Calculated properties

[DFT (PBE)] Ta7NbC8 (C2/m): unit-cell edge length a = 20.77 Å, b-axis lattice constant = 3.163 Å, c = 5.483 Å, ρ_calc = 13.47 g/cm^3, ⟨d_NN⟩ = 2.233 Å, β (conventional cell) = 95.06 °
[DFT (PBEsol)] Ti₂PbCaO₆ (P4/mmm, No. 123), under 4 GPa: unit-cell edge length a = 3.854 Å, c = 7.716 Å, ρ_calc = 6.361 g/cm^3, ⟨d_NN⟩ = 2.074 Å, minimum first-shell distance around Ti = 1.892 Å, distance from Ti to its farthest first-shell neighbor = 1.967 Å
[PBE+D3(BJ)] Ga₃InSe₂S₂ (P3m1, No. 156), +2.4% (0001) biaxial strain: unit-cell edge length a = 3.844 Å, c = 15.67 Å, ρ_calc = 4.520 g/cm^3, ⟨d_NN⟩ = 2.482 Å, minimum first-shell distance around Se = 2.502 Å, distance from Se to its farthest first-shell neighbor = 2.504 Å
[DFT (PBE)] Al₄Ni₃ (C2/m, No. 12), ε_[001] = +1%, uniaxial: unit-cell edge length a = 11.30 Å, b-axis lattice constant = 3.877 Å, c = 4.848 Å, ρ_calc = 4.660 g/cm^3, ⟨d_NN⟩ = 2.418 Å, minimum first-shell distance around Ni = 2.397 Å
[DFT (PBE)] Al₇SrBaGe (P4mm, No. 99), +2% (001) biaxial strain: unit-cell edge length a = 4.663 Å, c = 10.85 Å, ρ_calc = 3.422 g/cm^3, ⟨d_NN⟩ = 2.847 Å, minimum first-shell distance around Sr = 3.532 Å, distance from Sr to its farthest first-shell neighbor = 3.544 Å
[DFT (PBE)] ordered Cd₀.₅Mg₀.₅S (R3m, No. 160), +1.5% (0001) biaxial strain: unit-cell edge length a = 4.177 Å, c = 19.87 Å, ρ_calc = 3.333 g/cm^3, ⟨d_NN⟩ = 2.503 Å, minimum first-shell distance around Cd = 2.567 Å, distance from Cd to its farthest first-shell neighbor = 2.573 Å
[DFT (PBE)] Pd₂BaPSb (P4mm, No. 99): unit-cell edge length a = 4.408 Å, c = 6.141 Å, ρ_calc = 6.999 g/cm^3, ⟨d_NN⟩ = 2.706 Å, minimum first-shell distance around Sb = 2.718 Å, distance from Sb to its farthest first-shell neighbor = 2.757 Å
[DFT (PBEsol)] Cd₄IrSr (Pmma, No. 51), -1.5% (001) biaxial strain: unit-cell edge length a = 8.405 Å, b-axis lattice constant = 4.256 Å, c = 7.607 Å, ρ_calc = 8.902 g/cm^3, ⟨d_NN⟩ = 2.775 Å, minimum first-shell distance around Cd = 2.639 Å
[DFT (PBE)] manganese gallium nitride (Pm3̄m, No. 221), ferromagnetically ordered: unit-cell edge length a = 3.773 Å, ρ_calc = 7.687 g/cm^3, ⟨d_NN⟩ = 2.043 Å; vs experimental value: Mn3GaN (perovskite, Pm-3m): a = 3.898 Å
[DFT (PBEsol)] MoTa₆ (C2/m, No. 12): unit-cell edge length a = 10.31 Å, b-axis lattice constant = 3.242 Å, c = 7.313 Å, ρ_calc = 16.23 g/cm^3, ⟨d_NN⟩ = 2.771 Å, β (conventional cell) = 98.35 °
[PBE+D3(BJ)] rhombohedral tungsten disulfide, -0.75% (0001) biaxial strain: unit-cell edge length a = 3.133 Å, c = 18.18 Å, ρ_calc = 7.993 g/cm^3, ⟨d_NN⟩ = 2.403 Å, minimum first-shell distance around W = 2.402 Å, distance from W to its farthest first-shell neighbor = 2.403 Å; vs experimental value: unstrained WS2 (3R, R3m): a = 3.162, c = 18.35 Å, density = 7.73 g/cm³
[DFT (PBEsol)] zinc blende cadmium sulfide, +1.5% (111) biaxial strain: unit-cell edge length a = 5.865 Å, ρ_calc = 4.758 g/cm^3, ⟨d_NN⟩ = 2.533 Å, minimum first-shell distance around S = 2.533 Å, distance from S to its farthest first-shell neighbor = 2.542 Å, ε_⊥ (normal to the (111) plane) = -1.358 %; vs experimental value: unstrained CdS (cubic, F-43m): a = 5.825 Å (300 K), density = 4.82 g/cm³
[DFT (PBEsol)] K₃TeF (Pm3̄m, No. 221): unit-cell edge length a = 5.222 Å, ρ_calc = 3.077 g/cm^3, ⟨d_NN⟩ = 2.827 Å, minimum first-shell distance around F = 2.611 Å, distance from F to its farthest first-shell neighbor = 2.611 Å; vs experimental value: a = 5.255 Å (powder X-ray diffraction)
[DFT (PBE)] HoNiSi4 (I4/mcm): unit-cell edge length a = 5.562 Å, c = 12.88 Å
[DFT (PBEsol)] normal spinel Mg2SnO4 (Fd-3m): unit-cell edge length a = 8.580 Å, ρ_calc = 4.864 g/cm^3, ⟨d_NN⟩ = 2.006 Å, minimum first-shell distance around O = 1.976 Å, distance from O to its farthest first-shell neighbor = 2.079 Å; vs experimental value: a = 8.597 Å (spinel), density = 4.74 g/cm³
[PBE+D3(BJ)] ordered FeSe₀.₂₅Te₀.₇₅ (P4mm, No. 99): unit-cell edge length a = 3.575 Å, c = 12.25 Å, ρ_calc = 7.265 g/cm^3, ⟨d_NN⟩ = 2.491 Å, minimum first-shell distance around Fe = 2.392 Å, distance from Fe to its farthest first-shell neighbor = 2.568 Å